DFT results

When Ag$_2$GeO$_3$ (Cmc2$_1$) is calculated with r2SCAN, harmonic, the lowest optical phonon at Γ (negative if imaginary) by r2SCAN is -29 cm⁻¹, the highest phonon at Γ without the LO shift by r2SCAN is 805 cm⁻¹, the lowest phonon among the waves that double the cell (negative if imaginary) by r2SCAN is -38 cm⁻¹, the most imaginary phonon (negative, or 0 if there is none) by r2SCAN is -38 cm⁻¹ and the top of the phonon spectrum by r2SCAN is 826 cm⁻¹.
When CaCu$_2$Al$_3$ (P6/mmm) is calculated with r2SCAN, harmonic, the lowest optical phonon at Γ (negative if imaginary) by r2SCAN is 116 cm⁻¹, the highest phonon at Γ without the LO shift by r2SCAN is 424 cm⁻¹, the lowest phonon among the waves that double the cell (negative if imaginary) by r2SCAN is 57 cm⁻¹, the most imaginary phonon (negative, or 0 if there is none) by r2SCAN is 0 cm⁻¹, the top of the phonon spectrum by r2SCAN is 443 cm⁻¹ and the mean phonon frequency by r2SCAN is 204 cm⁻¹.
We ran r2SCAN+rVV10, harmonic on NOCl (P21/c) and found that its lowest optical phonon at Γ (negative if imaginary) by r2SCAN is 43 cm⁻¹, its highest phonon at Γ without the LO shift by r2SCAN is 2036 cm⁻¹, its lowest phonon among the waves that double the cell (negative if imaginary) by r2SCAN is 28 cm⁻¹, its most imaginary phonon (negative, or 0 if there is none) by r2SCAN is 0 cm⁻¹, its top of the phonon spectrum by r2SCAN is 2049 cm⁻¹ and its mean phonon frequency by r2SCAN is 386 cm⁻¹.
We ran r2SCAN, harmonic on Li$_2$AgGa$_2$ (R$\bar{3}$m) and found that its lowest optical phonon at Γ (negative if imaginary) by r2SCAN is 111 cm⁻¹, its highest phonon at Γ without the LO shift by r2SCAN is 379 cm⁻¹, its lowest phonon among the waves that double the cell (negative if imaginary) by r2SCAN is 46 cm⁻¹, its most imaginary phonon (negative, or 0 if there is none) by r2SCAN is 0 cm⁻¹, its top of the phonon spectrum by r2SCAN is 390 cm⁻¹ and its mean phonon frequency by r2SCAN is 196 cm⁻¹.
We ran r2SCAN, harmonic on Ag$_2$GeS$_3$ (Cmc2$_1$) (element: Ag) and found that its lowest optical phonon at Γ (negative if imaginary) by r2SCAN is 26 cm⁻¹, its highest phonon at Γ without the LO shift by r2SCAN is 415 cm⁻¹, its lowest phonon among the waves that double the cell (negative if imaginary) by r2SCAN is 17 cm⁻¹, its most imaginary phonon (negative, or 0 if there is none) by r2SCAN is 0 cm⁻¹, its top of the phonon spectrum by r2SCAN is 441 cm⁻¹ and its mean phonon frequency by r2SCAN is 178 cm⁻¹.
When Sc$_2$ZnN (Cmcm) (element: Zn) is calculated with r2SCAN, harmonic, the lowest optical phonon at Γ (negative if imaginary) by r2SCAN is 92 cm⁻¹, the highest phonon at Γ without the LO shift by r2SCAN is 482 cm⁻¹, the lowest phonon among the waves that double the cell (negative if imaginary) by r2SCAN is 23 cm⁻¹, the most imaginary phonon (negative, or 0 if there is none) by r2SCAN is 0 cm⁻¹, the top of the phonon spectrum by r2SCAN is 527 cm⁻¹ and the mean phonon frequency by r2SCAN is 267 cm⁻¹.
We ran r2SCAN, harmonic on BaPbTeO6 (P312) and found that its lowest optical phonon at Γ (negative if imaginary) by r2SCAN is 90 cm⁻¹, its highest phonon at Γ without the LO shift by r2SCAN is 670 cm⁻¹, its lowest phonon among the waves that double the cell (negative if imaginary) by r2SCAN is 30 cm⁻¹, its most imaginary phonon (negative, or 0 if there is none) by r2SCAN is 0 cm⁻¹, its top of the phonon spectrum by r2SCAN is 674 cm⁻¹ and its mean phonon frequency by r2SCAN is 336 cm⁻¹.
When CdIn3Sb3Te (R3m) (element: Te) is calculated with r2SCAN+rVV10, harmonic, the lowest optical phonon at Γ (negative if imaginary) by r2SCAN is 34 cm⁻¹, the highest phonon at Γ without the LO shift by r2SCAN is 183 cm⁻¹, the lowest phonon among the waves that double the cell (negative if imaginary) by r2SCAN is 26 cm⁻¹, the most imaginary phonon (negative, or 0 if there is none) by r2SCAN is 0 cm⁻¹, the top of the phonon spectrum by r2SCAN is 189 cm⁻¹ and the mean phonon frequency by r2SCAN is 112 cm⁻¹.
When Rb$_2$CdGeTe$_4$ (I$\bar{4}$2m) is calculated with r2SCAN, harmonic, the lowest optical phonon at Γ (negative if imaginary) by r2SCAN is 40 cm⁻¹, the highest phonon at Γ without the LO shift by r2SCAN is 222 cm⁻¹, the lowest phonon among the waves that double the cell (negative if imaginary) by r2SCAN is 24 cm⁻¹, the most imaginary phonon (negative, or 0 if there is none) by r2SCAN is 0 cm⁻¹, the top of the phonon spectrum by r2SCAN is 231 cm⁻¹ and the mean phonon frequency by r2SCAN is 95 cm⁻¹.
We ran r2SCAN+rVV10, harmonic on stannite-type Cu$_2$CdSiTe$_4$ and found that its lowest optical phonon at Γ (negative if imaginary) by r2SCAN is 42 cm⁻¹, its highest phonon at Γ without the LO shift by r2SCAN is 356 cm⁻¹, its lowest phonon among the waves that double the cell (negative if imaginary) by r2SCAN is 36 cm⁻¹, its most imaginary phonon (negative, or 0 if there is none) by r2SCAN is 0 cm⁻¹, its top of the phonon spectrum by r2SCAN is 363 cm⁻¹ and its mean phonon frequency by r2SCAN is 141 cm⁻¹.
We ran r2SCAN, harmonic on MgGeP$_2$ (I$\bar{4}$2d) and found that its lowest optical phonon at Γ (negative if imaginary) by r2SCAN is 115 cm⁻¹, its highest phonon at Γ without the LO shift by r2SCAN is 389 cm⁻¹, its lowest phonon among the waves that double the cell (negative if imaginary) by r2SCAN is 73 cm⁻¹, its most imaginary phonon (negative, or 0 if there is none) by r2SCAN is 0 cm⁻¹, its top of the phonon spectrum by r2SCAN is 419 cm⁻¹ and its mean phonon frequency by r2SCAN is 254 cm⁻¹.
When CuZn$_7$ (Fm$\bar{3}$m) is calculated with r2SCAN, harmonic, the lowest optical phonon at Γ (negative if imaginary) by r2SCAN is 96 cm⁻¹, the highest phonon at Γ without the LO shift by r2SCAN is 214 cm⁻¹, the lowest phonon among the waves that double the cell (negative if imaginary) by r2SCAN is 70 cm⁻¹, the most imaginary phonon (negative, or 0 if there is none) by r2SCAN is 0 cm⁻¹, the top of the phonon spectrum by r2SCAN is 214 cm⁻¹ and the mean phonon frequency by r2SCAN is 129 cm⁻¹.
When ordered MgSe$_{0.5}$S$_{0.5}$ (R$\bar{3}$m) is calculated with r2SCAN, harmonic, the lowest optical phonon at Γ (negative if imaginary) by r2SCAN is 137 cm⁻¹, the highest phonon at Γ without the LO shift by r2SCAN is 349 cm⁻¹, the lowest phonon among the waves that double the cell (negative if imaginary) by r2SCAN is 79 cm⁻¹, the most imaginary phonon (negative, or 0 if there is none) by r2SCAN is 0 cm⁻¹, the top of the phonon spectrum by r2SCAN is 374 cm⁻¹ and the mean phonon frequency by r2SCAN is 195 cm⁻¹.
We ran r2SCAN, harmonic on Lu$_2$CBi (P6$_3$/mmc) and found that its lowest optical phonon at Γ (negative if imaginary) by r2SCAN is 35 cm⁻¹, its highest phonon at Γ without the LO shift by r2SCAN is 495 cm⁻¹, its lowest phonon among the waves that double the cell (negative if imaginary) by r2SCAN is 21 cm⁻¹, its most imaginary phonon (negative, or 0 if there is none) by r2SCAN is 0 cm⁻¹, its top of the phonon spectrum by r2SCAN is 532 cm⁻¹ and its mean phonon frequency by r2SCAN is 190 cm⁻¹.
We ran r2SCAN, harmonic on tetragonal BaO$_2$ (I4/mmm) and found that its lowest optical phonon at Γ (negative if imaginary) by r2SCAN is 169 cm⁻¹, its highest phonon at Γ without the LO shift by r2SCAN is 908 cm⁻¹, its lowest phonon among the waves that double the cell (negative if imaginary) by r2SCAN is 64 cm⁻¹, its most imaginary phonon (negative, or 0 if there is none) by r2SCAN is 0 cm⁻¹, its top of the phonon spectrum by r2SCAN is 912 cm⁻¹ and its mean phonon frequency by r2SCAN is 251 cm⁻¹. When it is measured, the highest zone-centre phonon is 843 cm⁻¹ (powder, Raman).
We ran r2SCAN, harmonic on orthorhombic perovskite SrHfO$_3$ (Pnma) and found that its lowest optical phonon at Γ (negative if imaginary) by r2SCAN is 87 cm⁻¹, its highest phonon at Γ without the LO shift by r2SCAN is 814 cm⁻¹, its lowest phonon among the waves that double the cell (negative if imaginary) by r2SCAN is 61 cm⁻¹, its most imaginary phonon (negative, or 0 if there is none) by r2SCAN is 0 cm⁻¹, its top of the phonon spectrum by r2SCAN is 814 cm⁻¹ and its mean phonon frequency by r2SCAN is 298 cm⁻¹.
We ran harmonic phonons (r2SCAN, with PBEsol+U's Born charges) on NiNbO4 (I41md) and found that its lowest optical phonon at Γ (negative if imaginary) by r2SCAN is 90 cm⁻¹, its highest phonon at Γ without the LO shift by r2SCAN is 811 cm⁻¹, its lowest phonon among the waves that double the cell (negative if imaginary) by r2SCAN is 43 cm⁻¹, its most imaginary phonon (negative, or 0 if there is none) by r2SCAN is 0 cm⁻¹, its top of the phonon spectrum by r2SCAN is 811 cm⁻¹ and its mean phonon frequency by r2SCAN is 371 cm⁻¹.
We ran r2SCAN, harmonic on AgIn$_2$AsTe$_2$ (I$\bar{4}$m2) and found that its lowest optical phonon at Γ (negative if imaginary) by r2SCAN is 30 cm⁻¹, its highest phonon at Γ without the LO shift by r2SCAN is 204 cm⁻¹, its lowest phonon among the waves that double the cell (negative if imaginary) by r2SCAN is 22 cm⁻¹, its most imaginary phonon (negative, or 0 if there is none) by r2SCAN is 0 cm⁻¹, its top of the phonon spectrum by r2SCAN is 213 cm⁻¹ and its mean phonon frequency by r2SCAN is 114 cm⁻¹.
We ran r2SCAN, harmonic on CaSn2O5 (Pbam) and found that its lowest optical phonon at Γ (negative if imaginary) by r2SCAN is 64 cm⁻¹, its highest phonon at Γ without the LO shift by r2SCAN is 748 cm⁻¹, its lowest phonon among the waves that double the cell (negative if imaginary) by r2SCAN is 23 cm⁻¹, its most imaginary phonon (negative, or 0 if there is none) by r2SCAN is 0 cm⁻¹, its top of the phonon spectrum by r2SCAN is 749 cm⁻¹ and its mean phonon frequency by r2SCAN is 351 cm⁻¹.
When Rb$_2$WO$_4$ (C2/m) is calculated with r2SCAN, harmonic, the lowest optical phonon at Γ (negative if imaginary) by r2SCAN is 38 cm⁻¹, the highest phonon at Γ without the LO shift by r2SCAN is 938 cm⁻¹, the lowest phonon among the waves that double the cell (negative if imaginary) by r2SCAN is 15 cm⁻¹, the most imaginary phonon (negative, or 0 if there is none) by r2SCAN is 0 cm⁻¹, the top of the phonon spectrum by r2SCAN is 939 cm⁻¹ and the mean phonon frequency by r2SCAN is 291 cm⁻¹.
When alpha-Bi2O2(SeO3) (Aem2) is calculated with r2SCAN+rVV10, harmonic, the lowest optical phonon at Γ (negative if imaginary) by r2SCAN is 18 cm⁻¹, the highest phonon at Γ without the LO shift by r2SCAN is 817 cm⁻¹, the lowest phonon among the waves that double the cell (negative if imaginary) by r2SCAN is 13 cm⁻¹, the most imaginary phonon (negative, or 0 if there is none) by r2SCAN is 0 cm⁻¹, the top of the phonon spectrum by r2SCAN is 820 cm⁻¹ and the mean phonon frequency by r2SCAN is 294 cm⁻¹.
When CdSe$_2$O$_5$ (C2/c) is calculated with r2SCAN, harmonic, the lowest optical phonon at Γ (negative if imaginary) by r2SCAN is -24 cm⁻¹, the highest phonon at Γ without the LO shift by r2SCAN is 874 cm⁻¹, the lowest phonon among the waves that double the cell (negative if imaginary) by r2SCAN is -33 cm⁻¹, the most imaginary phonon (negative, or 0 if there is none) by r2SCAN is -33 cm⁻¹ and the top of the phonon spectrum by r2SCAN is 912 cm⁻¹.
When B20 PdAl is calculated with r2SCAN, harmonic, the lowest optical phonon at Γ (negative if imaginary) by r2SCAN is 132 cm⁻¹, the highest phonon at Γ without the LO shift by r2SCAN is 339 cm⁻¹, the lowest phonon among the waves that double the cell (negative if imaginary) by r2SCAN is 90 cm⁻¹, the most imaginary phonon (negative, or 0 if there is none) by r2SCAN is 0 cm⁻¹, the top of the phonon spectrum by r2SCAN is 360 cm⁻¹ and the mean phonon frequency by r2SCAN is 206 cm⁻¹.
We ran r2SCAN, harmonic on Na$_2$InAlTe$_4$ (I$\bar{4}$) and found that its lowest optical phonon at Γ (negative if imaginary) by r2SCAN is 37 cm⁻¹, its highest phonon at Γ without the LO shift by r2SCAN is 314 cm⁻¹, its lowest phonon among the waves that double the cell (negative if imaginary) by r2SCAN is 13 cm⁻¹, its most imaginary phonon (negative, or 0 if there is none) by r2SCAN is 0 cm⁻¹, its top of the phonon spectrum by r2SCAN is 331 cm⁻¹ and its mean phonon frequency by r2SCAN is 127 cm⁻¹.
When Li$_5$NbO$_5$ (C2/m) (element: Li) is calculated with r2SCAN, harmonic, the lowest optical phonon at Γ (negative if imaginary) by r2SCAN is 13 cm⁻¹, the highest phonon at Γ without the LO shift by r2SCAN is 737 cm⁻¹, the lowest phonon among the waves that double the cell (negative if imaginary) by r2SCAN is -19 cm⁻¹, the most imaginary phonon (negative, or 0 if there is none) by r2SCAN is -19 cm⁻¹ and the top of the phonon spectrum by r2SCAN is 852 cm⁻¹.
When Ta$_5$Ga$_2$Sn (Fmmm) is calculated with r2SCAN, harmonic, the lowest optical phonon at Γ (negative if imaginary) by r2SCAN is -23 cm⁻¹, the highest phonon at Γ without the LO shift by r2SCAN is 282 cm⁻¹, the lowest phonon among the waves that double the cell (negative if imaginary) by r2SCAN is -15 cm⁻¹, the most imaginary phonon (negative, or 0 if there is none) by r2SCAN is -23 cm⁻¹ and the top of the phonon spectrum by r2SCAN is 282 cm⁻¹.
When K2MgGeTe4 (I-42m) (element: K) is calculated with r2SCAN+rVV10, harmonic, the lowest optical phonon at Γ (negative if imaginary) by r2SCAN is 56 cm⁻¹, the highest phonon at Γ without the LO shift by r2SCAN is 270 cm⁻¹, the lowest phonon among the waves that double the cell (negative if imaginary) by r2SCAN is 34 cm⁻¹, the most imaginary phonon (negative, or 0 if there is none) by r2SCAN is 0 cm⁻¹, the top of the phonon spectrum by r2SCAN is 287 cm⁻¹ and the mean phonon frequency by r2SCAN is 121 cm⁻¹.
When MgHg$_2$Se$_3$ (Imm2) is calculated with r2SCAN, harmonic, the lowest optical phonon at Γ (negative if imaginary) by r2SCAN is 22 cm⁻¹, the highest phonon at Γ without the LO shift by r2SCAN is 280 cm⁻¹, the lowest phonon among the waves that double the cell (negative if imaginary) by r2SCAN is 19 cm⁻¹ and the top of the phonon spectrum by r2SCAN is 292 cm⁻¹.
When Li$_2$ZnS$_2$ (P3m1) is calculated with r2SCAN+rVV10, harmonic, the lowest optical phonon at Γ (negative if imaginary) by r2SCAN is 113 cm⁻¹, the highest phonon at Γ without the LO shift by r2SCAN is 461 cm⁻¹, the lowest phonon among the waves that double the cell (negative if imaginary) by r2SCAN is 24 cm⁻¹, the most imaginary phonon (negative, or 0 if there is none) by r2SCAN is 0 cm⁻¹, the top of the phonon spectrum by r2SCAN is 497 cm⁻¹ and the mean phonon frequency by r2SCAN is 251 cm⁻¹.
When Ti$_4$O$_5$ (I4/m) is calculated with r2SCAN, harmonic, the lowest optical phonon at Γ (negative if imaginary) by r2SCAN is 46 cm⁻¹, the highest phonon at Γ without the LO shift by r2SCAN is 605 cm⁻¹, the lowest phonon among the waves that double the cell (negative if imaginary) by r2SCAN is -115 cm⁻¹, the most imaginary phonon (negative, or 0 if there is none) by r2SCAN is -115 cm⁻¹ and the top of the phonon spectrum by r2SCAN is 611 cm⁻¹.
We ran r2SCAN, harmonic on Y$_2$Pd$_5$Au$_5$ (C2/m) and found that its lowest optical phonon at Γ (negative if imaginary) by r2SCAN is 63 cm⁻¹, its highest phonon at Γ without the LO shift by r2SCAN is 186 cm⁻¹, its lowest phonon among the waves that double the cell (negative if imaginary) by r2SCAN is 36 cm⁻¹, its most imaginary phonon (negative, or 0 if there is none) by r2SCAN is 0 cm⁻¹, its top of the phonon spectrum by r2SCAN is 194 cm⁻¹ and its mean phonon frequency by r2SCAN is 111 cm⁻¹.
We ran r2SCAN, harmonic on TaNi$_4$Al$_3$ (R$\bar{3}$m) and found that its lowest optical phonon at Γ (negative if imaginary) by r2SCAN is 111 cm⁻¹, its highest phonon at Γ without the LO shift by r2SCAN is 328 cm⁻¹, its lowest phonon among the waves that double the cell (negative if imaginary) by r2SCAN is 32 cm⁻¹, its most imaginary phonon (negative, or 0 if there is none) by r2SCAN is 0 cm⁻¹, its top of the phonon spectrum by r2SCAN is 350 cm⁻¹ and its mean phonon frequency by r2SCAN is 205 cm⁻¹.